DFT results

| formula | space group | system | method | remark | result | observed |
|---|---|---|---|---|---|---|
| PdWS3Se | #156 | external pressure of 3 GPa | rev-vdW-DF2 | - | density of states within about 0.2 eV of the Fermi energy 0.314 states/eV per atom | - |
| ThPdSn | F-43m | - | SCAN | - | cell volume per atom 25.6 Å^3/atom | - |
| B2NAs | #187 | - | PET-OMat-S (machine-learned potential) | doubtful: it includes the strain energy of another functional's geometry | E_f 0.70 eV/atom | - |
| InGaAl2Se6 | #146 | +1.12% shear, axes [0001] and [1-100] | DFT (PBEsol) | - | calculated direct band gap 0.362 eV | - |
| hcp elemental cadmium | - | external pressure of 1.5 GPa | DFT-LDA | - | density of states within about 0.2 eV of the Fermi energy 0.221 states/eV per atom; mean Fermi velocity ⟨vF⟩ 14.09 10⁵ m/s | - |
| Y2ScInN4 | #10 | - | DFT (PBEsol) | - | calculated direct band gap 0.707 eV | - |
| MnO | R-3m | -3% biaxial strain in the (0001) plane | HSE06 hybrid DFT | - | calculated band gap 3.04 eV | unstrained MnO (Fm-3m): band gap = 3.7 eV |
| Pb4Te3Se | - | 2D sheet | DFT-LDA | doubtful | ionization potential 4.95 eV | - |
| B5N2P3 | #44 | (010) in-plane biaxial strain of +2% | DFT (PBE) | - | cell volume per atom 9.6 Å^3/atom | - |
| Al2InGaO6 | #187 | - | DFT (PBEsol) | - | cell volume per atom 10.9 Å^3/atom | - |
| Pt2In3Al | Cmmm | - | DFT (PBE) | - | density of states within about 0.4 eV of the Fermi energy 0.394 states/eV per atom | - |
| Ni8GeSi7 | Pm | - | PET-OMat-S (machine-learned potential) | - | G_Hill 59.53 GPa; Young's modulus E in the Hill approximation 158.9 GPa | - |
| wurtzite zinc monoselenide | - | (0001) in-plane biaxial strain of +3% | GW (G₀W₀@PBE) | - | calculated band gap 2.16 eV | ZnSe (P63mc): band gap = 2.87 eV (at 15 K, by transmission spectroscopy, on a single crystal) |
| CuAlAsBr | #24 | (001) in-plane biaxial strain of +1.6% | DFT (PBE) | - | cell volume per atom 26.2 Å^3/atom | - |
| Pb2ZrSnO6 | #8 | - | r2SCAN meta-GGA | - | hole eff. mass (directional harmonic avg.) 0.697 m0 | - |
| CoAgAl | P3m1 | - | PET-OMat-S (machine-learned potential) | - | elastic stiffness constant C44 37.19 GPa; polycrystalline Poisson's ratio ν (Hill average) 0.337; vL (polycrystal) 4.707 km s⁻¹; transverse sound velocity vt of the polycrystalline aggregate 2.333 km s⁻¹; θD from the mean sound velocity 319.9 K | - |
| LaYScAlO6 | #82 | - | SevenNet-l3i5 (machine-learned potential) | - | cell volume per atom 11.9 Å^3/atom | - |
| InGaAlN3 | #8 | +3% uniaxial deformation along [100] | DFT (PBE) | - | elastic strain energy 7.498 meV/atom; stress along the uniaxial loading direction (positive for tension) 6.388 GPa | - |
| Ga2S2Te | #109 | - | optB86b-vdW | doubtful | hole eff. mass (directional harmonic avg.) 1.683 m0 | - |
| Ga3Al2N5 | #160 | (0001) in-plane biaxial strain of -0.75% | r²SCAN+rVV10 | - | hole eff. mass (directional harmonic avg.) 0.578 m0 | - |
| LuCu2InO4 | P-3m1 | - | r²SCAN+D3(BJ) | - | electron band mass 0.51 m0 | - |
| gamma′-tetranickel nitride | - | - | DFT (PBEsol) | doubtful: it includes the strain energy of another functional's geometry | E_f 0.06 eV/atom | - |
| BaMnPd2 | P4/mmm | - | DFT-LDA | - | magnetization M 1.11 μB/atom | - |
| Hg2SeTe | #156 | - | vdW-DF-C09 | - | E_f -0.13 eV/atom | - |